When Cs3RbLi2In2Cl12 in R3m is calculated with r²SCAN, the energy of formation is -1.94 eV/atom.
When a substitutional arsenic impurity at the selenium site (As_Se) in ordered MoSe0.5Te1.5 in P3m1 (1 in 4) is calculated with PBE+D3(BJ), the substitution energy is 1.07 eV.
We ran GGA-PBEsol on a (10-10)-oriented slab of ZnTe (zinc telluride) (about 7 Å thick, with Se for the outermost Te) and found that its mean distance to the nearest neighbour is 2.439 Å, its height between the outermost atoms is 4.712 Å and its distance from a replaced site to the nearest atom of the rest of the film is 2.341 Å.
When neutral antisite zirconium on the lead sublattice (Zr_Pb) in Pb2ZrTiO6 (lead zirconium titanium oxide) in Pmm2 (30-atom cell) is calculated with PBE0 (remark: doubtful), the net spin moment of the cell is 2 μB.
We ran MACE-MPA-0 (machine-learned potential) on Ta3Mo3Al2C4 (tantalum molybdenum aluminum carbide) in P3m1 and found that its shear modulus (Hill average) is 123.0 GPa, its Young's modulus (Hill average) is 306.3 GPa, its elastic constant C11 is 432.7 GPa, its elastic constant C12 is 152.1 GPa, its elastic constant C13 is 128.4 GPa and its elastic constant C33 is 224.5 GPa.
When a 2D sheet of SnHfO3 (tin hafnium oxide) in R-3 (2 layers) is calculated with r2SCAN+rVV10, the calculated smallest direct gap is 3.668 eV.
When the (001) surface plane of TaNb2C3 (tantalum niobium carbide) in I4/mmm (13.4 Å film) is calculated with GGA-PBE, the mean distance to the nearest neighbour is 2.181 Å, the distance between the film's outermost nuclei is 11.27 Å and the shortest distance between two atoms is 2.080 Å.
When a 2D sheet of 3R-NbS2 (2 layers) is calculated with PBE+D3(BJ), the work function is 6.09 eV.
When Nb substituting for Zr in a sheet of ZrTiTe4 (25% Nb) is calculated with GGA-PBEsol, the density of states within about 0.4 eV of the Fermi level is 0.487 states/eV per atom.
When zinc-blende SiGe in F-43m is calculated with GFN1-xTB (tight binding), the volume is 23.1 Å³/atom.
We ran DFT-LDA on the (111) surface plane of α-Al (18.7 Å film) and found that its density of states within about 0.2 eV of the Fermi level is 0.402 states/eV per atom.
When ScMnSi (scandium manganese silicide) in P-62m is calculated with GGA-PBE, the density of states within about 0.4 eV of the Fermi level is 0.599 states/eV per atom, the spin polarisation near the Fermi level is -24.85 % and the largest spin moment on one atom is 2.105 μB.
We ran GGA-PBE on MoCo2 intermetallic in Fd-3m and found that its volume is 12.1 Å³/atom.
When GeSi2O6 in C2 is calculated with HSE06@PBE, the calculated band gap is 6.30 eV.
When a 2D sheet of HfZrSe2Te2 in Pm (2 layers) is calculated with GGA-PBE (remark: doubtful), the work function is 4.90 eV.
When the (0001) surface plane of Te in P3121 (6.0 Å film) is calculated with GGA-PBE (remark: doubtful: it includes the strain energy of another functional's geometry), the surface energy is 0.19 J/m2.
We ran GGA-PBEsol on a neutral Si vacancy (site 2 of 3) in Ge3Si3N8 in Pm (28-atom cell, from the pure elements) and found that its defect formation energy is 11.53 eV.
When a neutral vacancy on the barium sublattice (V_Ba) in BaTiO3 (barium titanium oxide) in Pm (under -1% of biaxial strain in the (001) plane, 30-atom cell, from the pure elements) is calculated with GGA-PBEsol, the defect formation energy is 8.90 eV.
When a 2D sheet of SnSSe in P3m1 (5 layers) is calculated with PBE+D3(BJ), the cleavage energy is 0.35 J/m2.
When a sheet of Na2ReI6 in R-3 (1 layer) is calculated with PBE0@PBE, the largest spin moment on one atom is 2.198 μB.
We ran vdW-DF-C09 on the (100) surface plane of TaWSi4 (tantalum tungsten silicide) in Cmmm (4.6 Å film) and found that its work function is 4.42 eV.
When a sheet of GeSb2Te4 in R3m (1 layer) is calculated with r²SCAN (remark: doubtful), the ionization energy is 5.19 eV.
We ran GGA-PBE on Nb2CN in R-3m (remark: doubtful: it includes the strain energy of another functional's geometry) and found that its energy of formation is -0.82 eV/atom.
We ran GGA-PBE on the (010) surface plane of YNbO4 (yttrium niobium oxide) in P2/c (10.8 Å film) and found that its ionization energy is 7.02 eV.
We ran PET-OMAD-S+D3(BJ) (machine-learned potential) on the (100) surface of Na3VO4 in I-42m (7.5 Å film) and found that its surface energy is 1.11 J/m2.
When a neutral vacancy on the titanium sublattice (V_Ti) in TiSiO4 in I-4 (24-atom cell) is calculated with GGA-PBE, the net spin moment of the cell is 4 μB and the largest spin moment on one atom is 0.637 μB.
We ran GGA-PBE on a substitutional oxygen impurity at the nitrogen site (O_N) in MAX-phase Ti2AlN (1 in 8) (remark: doubtful: it includes the strain energy of another functional's geometry) and found that its substitution energy is -1.22 eV.
When the (001) surface of Li4NH in I41/a (4.9 Å film) is calculated with GGA-PBEsol, the ionization energy is 2.58 eV.
When the (11-20) surface plane of MgCdZnTe3 (magnesium cadmium zinc telluride) in P3m1 (6.8 Å film) is calculated with HSE06@PBE, the electron affinity is 3.35 eV.
We ran HSE on the (0001) surface plane of hexagonal LaCl3 (6.6 Å film) and found that its calculated smallest direct gap is 5.413 eV. In experiments on bulk LaCl3 (P63/m), the band gap is 7.0 eV.
We ran GGA-PBE on the (11-20) surface plane of ZnSnN2 (zinc tin nitride) in R3m (5.1 Å film) and found that its mean distance to the nearest neighbour is 1.981 Å, its distance between the film's outermost nuclei is 3.528 Å and its shortest distance between two atoms is 1.936 Å.
When Ti4Ni4GeSi3 in Pm is calculated with GGA-PBEsol (remark: doubtful: the average over energy may be far from the value at the Fermi level itself, and can even change the other way), the density of states within about 0.4 eV of the Fermi level is 0.536 states/eV per atom.